Computed values

YNbO4 (space group P21/c) | SevenNet-l3i5 (machine-learned potential) | volume per atom 13.6 Å³ per atom [lab value: YNbO4 (C2/c): volume = 12.36 Å³/atom (diffraction)]